{"compound": "YbPtGe", "space_group": "Pnma", "method": "r2SCAN+rVV10", "total magnetic moment per atom [Bohr magnetons per atom]": 0.00, "experiment": "saturation moment per atom 0.1833 μB (single crystal, along b, magnetization at 2 K)"}
{"compound": "WSe2: monolayer WSe2 with 2 O and 1 H added, and 1 Se removed, structure 215566", "method": "PBEsol", "E − E_start [eV]": -0.23}